Formula, Space group, Theory, Mean static permittivity, Mean polar phonon [meV], Mean phonon [meV], measured
ordered Ga0.5Al1.5O3, R-3, r²SCAN, 10.7, 98, 59, -
BiRuS, P2_1/c, r²SCAN, 36.2, 28, 25, -
YAl7N8, Cm, r²SCAN, 9.3, 102, 61, -
ordered Sn0.75Ge0.25O2, Immm, r²SCAN, 12.0, 74, 50, -
MgHgSi2P4, I-4, r²SCAN, 12.7, 37, 34, -
Ag2O3, Fdd2, r²SCAN, 13.0, 62, 42, -
ordered Cd0.875Zn0.125Te, F-43m, r²SCAN, 10.5, 21, 13, -
HgP2, Pna2_1, r²SCAN, 15.5, 16, 28, -
RhPSe, P213, r²SCAN, 20.5, 43, 31, -
ZnIn2Se3S, P1, r²SCAN, 9.9, 28, 19, -
Ba2TiO4, P21/c, r²SCAN, 14.5, 45, 36, -
delafossite CuAlO2, R-3m, r²SCAN, 9.0, 84, 53, "static permittivity 5.5 (single crystal, along c, polarized infrared reflectance)"